DFT results

ZrNb₂Mo₃C₆ (space group P2/m, no. 10); GGA-PBEsol; enthalpy of formation: -0.33 eV/atom
Li2Mg (space group Cmcm), Pb substituting for Mg, 1 in 12; GGA-PBE; ΔE_sub: -1.13 eV
1T-SnSe2 (space group P-3m1); DFT-LDA; calculated minimum vertical band gap: 0.640 eV [measured: smallest direct gap 1.62 eV (CdI2 type, single crystal, 300 K, forbidden direct transitions, optical absorption edge)]
high-temperature clinoenstatite (MgSiO₃), (001)-oriented surface, d_slab = 4.9 Å; DFT-LDA; EA: 2.75 eV
SnGe₃Si₂N₈ (space group R3m, no. 160), substitutional antimony on the silicon site (6-fold site), 1 of 4 replaced; PBEsol+D3(BJ) (remark: doubtful: it includes the strain energy of another functional's geometry); ΔE_sub: 5.24 eV
W₂GeSi₃ (space group Amm2, no. 38); GGA-PBE (remark: doubtful: it includes the strain energy of another functional's geometry); enthalpy of formation: -0.21 eV/atom
(101̄0) Fe2P-type Pt₂Ge surface, d_slab = 5.9 Å; SCAN (remark: doubtful: it includes the strain energy of another functional's geometry); E_surf: 1.61 J/m^2
NiFe (space group R-3m), Pd substituting for Ni, 1 in 16; GGA-PBEsol; near-Fermi-level density of states (DOS, window half-width ≈ 0.4 eV): 1.067 states/eV per atom; spin polarisation near the Fermi level: -38.99 %; net spin magnetisation per cell: 50.4 Bohr magnetons; maximum spin magnetic moment on a single atom: 2.507 Bohr magnetons
Fe (space group Fm-3m), (111) surface, 15.7 Å film; GGA-PBEsol (remark: doubtful); E_surf: 3.18 J/m^2 [measured: Fe (phase not stated): mean surface energy 2.1 J/m² (generally measured just below melting point)]
(100) TiVO₄ surface (space group Pmn2₁, no. 31), d_slab = 5.6 Å; GGA-PBEsol; average nearest-neighbor distance: 1.768 angstrom; slab thickness between the outermost nuclei: 4.995 angstrom; shortest nearest-neighbor distance: 1.738 angstrom
(101̄0) AuAg surface (space group R3̄m, no. 166), d_slab = 4.2 Å; revPBE; work function Φ: 4.71 eV
CdInAlO₄ (space group R3m, no. 160); GGA-PBEsol; electron effective mass m*: 0.20 m_0
Hf2ZrSe3Te3 (space group P3m1), neutral Hf vacancy (site 2 of 2), 36-atom cell, from the pure elements; DFT-LDA (remark: doubtful: it includes the strain energy of another functional's geometry); E_form: 4.66 eV
SnO₂ (space group P6₃mc, no. 186); r²SCAN+D3(BJ); cell volume per atom: 12.9 Å^3/atom [measured: SnO2 (P42/mnm): volume 11.92 Å³/atom (diffraction)]
InGaPAs (space group C222), neutral In-on-Ga antisite, under -2.4% of biaxial strain in the (110) plane (on the ordered crystal's own axes), 32-atom cell; GGA-PBE; average nearest-neighbor outward relaxation at the defect site: 0.130 angstrom; largest host-atom relaxation distance: 0.140 angstrom
(010) HfZr₅N₆ surface (space group C2/m, no. 12), d_slab = 4.8 Å; GGA-PBE (remark: doubtful: it includes the strain energy of another functional's geometry); E_surf: 2.64 J/m^2
Pd₄Si₃Ge (space group Pm, no. 6); GGA-PBEsol; density: 8.140 g/cc; average nearest-neighbor distance: 2.439 angstrom; lattice parameter a: 5.590 angstrom; lattice parameter b: 3.476 angstrom; c: 6.116 angstrom; β (conventional cell): 90.02 °
(110) SnSSe surface (space group Imma, no. 74), d_slab = 5.3 Å; HSE06@PBE; IP: 6.34 eV
(112̄0) InAlZnO₄ surface (space group R3m, no. 160), d_slab = 8.2 Å; r²SCAN; E_surf: 1.30 J/m^2
ZrHfC2 (space group R-3m); r²SCAN; cell volume per atom: 12.8 Å^3/atom
vacancy-ordered double perovskite Rb₂PdCl₆; LDA+SOC; electron effective mass m*: 0.65 m_0
(100) RhCuF₈ surface (space group Imm2, no. 44), d_slab = 6.2 Å; DFT-LDA; average nearest-neighbor distance: 1.788 angstrom; slab thickness between the outermost nuclei: 5.693 angstrom; shortest nearest-neighbor distance: 1.709 angstrom
(100) TiSi surface (space group Cmmm, no. 65), d_slab = 5.4 Å; DFT-LDA; work function Φ: 3.84 eV
Zr₂GeSiO₈ (space group I4̄, no. 82), substitutional hafnium on the zirconium site (site 2 of 2), 1 of 4 replaced; PET-OMat-S (machine-learned potential); ΔE_sub: -0.30 eV